At the r²SCAN level, chalcopyrite beryllium silicon nitride shows a lattice constant a of 4.050 Å, a lattice constant c of 8.116 Å, a density of 3.248 g/cm³ and a mean distance to the nearest neighbour of 1.748 Å. In experiments on BeSiN2 (wurtzite, P63mc), the density is 3.24 g/cm³ (calculated from lattice parameters, X-ray).

At the rVV10 level, SnTe2 (tin ditelluride) in P-3m1, no. 164 shows a lattice constant a of 4.448 Å, a lattice constant c of 5.756 Å, a density of 6.297 g/cm³ and a mean distance to the nearest neighbour of 3.118 Å.

At the r2SCAN+D3(BJ) level, Ga5InTe3Se3 in Cm, no. 8 (ε_[010] = -2%, uniaxial) shows a lattice constant a of 17.36 Å, a lattice constant b of 3.887 Å, a lattice constant c of 10.36 Å, a density of 5.301 g/cm³, a mean distance to the nearest neighbour of 2.510 Å and a shortest distance from In to its first shell of neighbours of 2.606 Å.

At the GGA-PBEsol level, SrLi2O2 in P-3m1, no. 164 shows a lattice constant a of 3.483 Å, a lattice constant c of 5.621 Å, a density of 3.755 g/cm³, a mean distance to the nearest neighbour of 2.032 Å and a mean distance from Li to its 7 nearest neighbours of 2.192 Å.

According to r²SCAN, ZnNiRuY2 in Imm2, no. 44 has a lattice constant a of 4.113 Å, a lattice constant b of 8.261 Å, a lattice constant c of 5.614 Å, a density of 7.016 g/cm³ and a mean distance to the nearest neighbour of 2.640 Å.

At the r²SCAN level, TiTe4 in P4/mcc, no. 124 shows a lattice constant a of 6.524 Å, a lattice constant c of 7.111 Å, a density of 6.125 g/cm³ and a mean distance to the nearest neighbour of 2.895 Å.

According to r²SCAN, AgW2 in Fmmm, no. 69 has a lattice constant a of 3.182 Å, a lattice constant b of 4.404 Å, a lattice constant c of 14.02 Å, a density of 16.08 g/cm³ and a mean distance to the nearest neighbour of 2.714 Å.

According to r²SCAN, HgCu2GeS2Te2 in C2, no. 5 (-1% biaxial strain parallel to (010)) has a lattice constant a of 12.40 Å, a lattice constant b of 5.910 Å, a lattice constant c of 5.788 Å, a density of 6.276 g/cm³, a mean distance to the nearest neighbour of 2.400 Å and a shortest distance from Te to its first shell of neighbours of 2.590 Å.

At the r²SCAN level, In4Sr in I4/mmm, no. 139 shows a lattice constant a of 4.914 Å, a lattice constant c of 12.10 Å, a density of 6.215 g/cm³ and a mean distance to the nearest neighbour of 3.041 Å.

According to r²SCAN, InCd2KSe4 in I-42m, no. 121 (+1% biaxial strain parallel to (001)) has a lattice constant a of 6.969 Å, a lattice constant c of 10.07 Å, a density of 4.719 g/cm³, a mean distance to the nearest neighbour of 2.681 Å, a shortest distance from In to its first shell of neighbours of 2.577 Å and a longest distance from In to its first shell of neighbours of 2.577 Å.

At the GGA-PBEsol level, Sr3P2 in P-3m1 shows a lattice constant a of 5.085 Å, a lattice constant c of 6.576 Å, a density of 3.663 g/cm³, a mean distance to the nearest neighbour of 3.056 Å and a mean distance from P to its 8 nearest neighbours of 3.172 Å. Experiment gives Sr3P2 (phase not stated) a density of 2.68 g/cm³.

According to r²SCAN, GaInHf4N2 in P-6m2, no. 187 has a lattice constant a of 3.220 Å, a lattice constant c of 14.30 Å, a density of 11.98 g/cm³ and a mean distance to the nearest neighbour of 2.426 Å.

At the HSE level, WMoNaCs3O8 in P3m1, no. 156 shows a lattice constant a of 6.422 Å, a lattice constant c of 8.298 Å, a density of 4.647 g/cm³ and a mean distance to the nearest neighbour of 2.093 Å.

At the r²SCAN level, InGa2AlP4 in P-42m shows a lattice constant a of 5.564 Å, a lattice constant c of 5.585 Å, a density of 3.890 g/cm³, a mean distance to the nearest neighbour of 2.397 Å and a mean distance from P to its 4 nearest neighbours of 2.414 Å.

At the r²SCAN level, AlZn3Mg2 in R-3m, no. 166 shows a lattice constant a of 5.191 Å, a lattice constant c of 12.83 Å, a density of 4.522 g/cm³, a mean distance to the nearest neighbour of 2.748 Å and a mean distance from Mg to its 16 nearest neighbours of 3.086 Å.

According to r²SCAN, AgPt in Fddd, no. 70 has a lattice constant a of 5.783 Å, a lattice constant b of 5.760 Å, a lattice constant c of 7.753 Å, a density of 15.58 g/cm³, a mean distance to the nearest neighbour of 2.814 Å and a mean distance from Pt to its 12 nearest neighbours of 2.838 Å.

At the r²SCAN level, MgC2 (magnesium dicarbide) in P42/mnm, no. 136 (-0.8% biaxial strain parallel to (110)) shows a lattice constant a of 3.925 Å, a lattice constant c of 4.895 Å, a density of 2.129 g/cm³, a mean distance to the nearest neighbour of 1.547 Å, a shortest distance from C to its first shell of neighbours of 1.243 Å and a longest distance from C to its first shell of neighbours of 1.245 Å. Experiment gives unstrained MgC2 (P42/mnm) a = 3.934, c = 5.021 Å (powder, diffraction). Experiment gives unstrained MgC2 (tetragonal, P42/mnm) a density of 2.07 g/cm³.

At the r²SCAN level, LaSrPSe in R3m, no. 160 shows a lattice constant a of 4.363 Å, a lattice constant c of 21.53 Å, a density of 4.721 g/cm³, a mean distance to the nearest neighbour of 3.040 Å, a shortest distance from Se to its first shell of neighbours of 3.147 Å and a longest distance from Se to its first shell of neighbours of 3.168 Å.

According to r²SCAN, ZnPt2Sc2 in C2/m, no. 12 has a lattice constant a of 6.974 Å, a lattice constant b of 7.679 Å, a lattice constant c of 4.227 Å, a density of 10.06 g/cm³, a mean distance to the nearest neighbour of 2.635 Å and a mean distance from Pt to its 10 nearest neighbours of 2.783 Å.

According to r2SCAN+D3(BJ), SNF in P-421c (at 1 GPa) has a lattice constant a of 8.959 Å, a lattice constant c of 4.078 Å, a density of 2.641 g/cm³, a mean distance to the nearest neighbour of 1.575 Å, a shortest distance from S to its first shell of neighbours of 1.545 Å and a longest distance from S to its first shell of neighbours of 1.652 Å. Experimentally, SNF (P-421c) at ambient pressure has a density of 2.326 g/cm³. Experimentally, SNF (P-421c) at ambient pressure has a = 9.193, c = 4.299 Å (structure refinement).

At the HSE level, Zn3Mg3S2Se4 in Cm, no. 8 (ε_[010] = +2%, uniaxial) shows a lattice constant a of 14.89 Å, a lattice constant b of 4.141 Å, a lattice constant c of 9.569 Å, a density of 3.786 g/cm³, a mean distance to the nearest neighbour of 2.435 Å and a shortest distance from Se to its first shell of neighbours of 2.454 Å.

According to r²SCAN, Al4AsS3 in I4/mmm, no. 139 has a lattice constant a of 5.177 Å, a lattice constant c of 10.34 Å, a density of 3.345 g/cm³ and a mean distance to the nearest neighbour of 2.584 Å.

At the r²SCAN level, LaBaTe2 in C2/m, no. 12 shows a lattice constant a of 8.184 Å, a lattice constant b of 4.728 Å, a lattice constant c of 8.386 Å, a density of 5.753 g/cm³, a mean distance to the nearest neighbour of 3.329 Å and a mean distance from Te to its 6 nearest neighbours of 3.375 Å.

According to r²SCAN, Sr2Au3Ga in Pmm2 has a lattice constant a of 4.074 Å, a lattice constant b of 4.619 Å, a lattice constant c of 8.067 Å, a density of 9.144 g/cm³ and a mean distance to the nearest neighbour of 2.844 Å.